{"formula": "Heusler SnNi2Mn", "lab value": "saturation moment per atom = 1.01 μB (L21)", "xc": "PBE", "total magnetic moment per atom [μB per atom]": 1.02}
{"formula": "matlockite (PbFCl)", "sg": "P4/nmm", "case": "-1.5% biaxial strain in the (001) plane", "lab value": "unstrained PbFCl (P4/nmm): optical gap = 4.59 eV (single crystal, transmission edge)", "xc": "PBEsol", "calculated smallest direct gap [eV]": 3.312}
{"formula": "titanium monosilicide", "sg": "Cmmm", "case": "uniaxial strain ∥ [100]: -1%", "xc": "PBEsol", "density of states N(E) averaged over approximately E_F ± 0.2 eV [states/eV per atom]": 0.544, "strain energy [meV per atom]": 0.758, "applied uniaxial stress (σ > 0 for tension) [GPa]": -1.350}
{"formula": "magnesium aluminium oxide", "sg": "R3m", "case": "-1.5% biaxial strain in (0001), no Poisson relaxation", "xc": "PBE", "conduction-band effective mass [m_e]": 0.38}
{"formula": "ZrTiSe4", "sg": "I-4m2", "case": "+1.5% biaxial strain in the (001) plane", "xc": "LDA", "lattice strain perpendicular to the (001) planes [%]": -1.030}
{"formula": "tungsten rhenium oxide WReO6", "sg": "Pmma", "case": "uniaxial strain ∥ [100]: +2%", "xc": "r2SCAN", "density of states N(E) averaged over approximately E_F ± 0.4 eV [states/eV per atom]": 0.133}
{"formula": "Ti3VC2N2", "sg": "R-3m", "case": "-1.6% uniaxial strain along [0001]", "xc": "GFN1-xTB (tight binding)", "volume per atom [Å³/atom]": 8.8}
{"formula": "SiSn", "sg": "P63mc", "xc": "LDA", "remark": "without LO-TO splitting", "ω_max(Γ) [cm⁻¹]": 350}
{"formula": "titanium tungsten aluminum carbide Ti3W3Al2C4", "sg": "P-3m1", "xc": "PBE", "K_0 [GPa]": 207}
{"formula": "barium strontium zirconium oxide Ba2SrZr3O9", "sg": "P-3m1", "xc": "MACE-MPA-0 (machine-learned potential)", "volume per atom [Å³/atom]": 15.2}
{"formula": "PdNi", "sg": "R-3m", "case": "+1.5% biaxial strain in the (0001) plane", "xc": "SevenNet-0 (machine-learned potential)", "strain energy [meV per atom]": 4.667, "mean biaxial stress (tension positive) [GPa]": 3.563}
{"formula": "titanium tin oxide Ti3SnO8", "sg": "Immm", "xc": "BLYP", "volume per atom [Å³/atom]": 11.5}
{"formula": "strontium magnesium bromide SrMgBr4", "sg": "R-3m", "xc": "LDA (VWN)", "conduction-band effective mass [m_e]": 0.28}
{"formula": "Mn4SiO7", "sg": "P6_3", "xc": "r2SCAN", "maximum spin magnetic moment on a single atom [Bohr magnetons]": 4.500}
{"formula": "InTlSeTe", "sg": "Ima2", "case": "+1% (010) biaxial strain", "xc": "HSE06@PBE", "calculated energy gap [eV]": 0.80}
{"formula": "lithium gold telluride LiAuTe", "sg": "Fddd", "xc": "PBE+D3(BJ)", "ΔE_f [eV/atom]": -0.45}
{"formula": "rutile (titanium(IV) oxide)", "lab value": "smallest direct gap = 3.2 eV (rutile)", "xc": "HSEsol", "calculated smallest direct gap [eV]": 3.355}
{"formula": "iron cobalt lead silicide Fe2Co4PbSi", "sg": "R-3m", "case": "-1% (0001) biaxial strain", "xc": "PET-OMat-S (machine-learned potential)", "strain energy [meV per atom]": 2.029, "mean biaxial stress (tension positive) [GPa]": -2.556}
{"formula": "In3GaN3As", "sg": "P3m1", "xc": "r2SCAN", "volume per atom [Å³/atom]": 17.1}
{"formula": "MnFe2Pd4Ni5 intermetallic", "sg": "Pmm2", "case": "-1% (001) biaxial strain", "xc": "PBEsol", "volume per atom [Å³/atom]": 12.2}
{"formula": "ScCu2AlO4", "sg": "P-3m1", "xc": "PBE", "volume per atom [Å³/atom]": 11.6}
{"formula": "praseodymium palladium antimonide PrPd2Sb2", "sg": "I4/mmm", "xc": "MACE-MPA-0 (machine-learned potential)", "K_0 [GPa]": 80}
{"formula": "PdAuAgBi intermetallic", "sg": "R-3m", "case": "10 GPa", "xc": "PBEsol", "volume per atom [Å³/atom]": 17.4}
{"formula": "PtFe3", "sg": "P2/m", "xc": "PBE", "ΔE_f [eV/atom]": -0.06}
{"formula": "magnesium tin oxide Mg6SnO7", "sg": "R-3m", "xc": "PBEsol", "conduction-band effective mass [m_e]": 0.76}
{"formula": "Sc3GaO6", "sg": "R3", "xc": "HSE06", "calculated smallest direct gap [eV]": 6.191}
{"formula": "barium lead hafnium oxide BaPbHf2O6", "sg": "I-42m", "xc": "SevenNet-0 (machine-learned potential)", "volume per atom [Å³/atom]": 14.5}
{"formula": "copper indium aluminum oxide Cu2InAlO4", "sg": "C2/m", "case": "-0.5% (010) biaxial strain", "xc": "PBEsol", "remark": "doubtful", "hole effective mass m_h* harmonically averaged over directions [m_e]": 2.886}
{"formula": "InCu2AuSn2", "sg": "I4mm", "xc": "LAK", "density of states N(E) averaged over approximately E_F ± 0.2 eV [states/eV per atom]": 0.322}
{"formula": "PbSnGeSi", "sg": "Pmm2", "case": "-1.5% (001) biaxial strain", "xc": "PBEsol", "density of states N(E) averaged over approximately E_F ± 0.4 eV [states/eV per atom]": 0.102, "strain energy [meV per atom]": 3.454, "mean biaxial stress (tension positive) [GPa]": -1.227}
{"formula": "silver gold selenide AgAuSe", "sg": "Cmcm", "xc": "PW91", "calculated energy gap [eV]": 0.00}
{"formula": "montroydite (mercury monoxide)", "case": "strained +0.75% in shear between [001] and [100]", "xc": "r2SCAN+D3(BJ)", "hole effective mass m_h* harmonically averaged over directions [m_e]": 1.256, "strain energy [meV per atom]": 0.041, "σ_shear [GPa]": 0.087}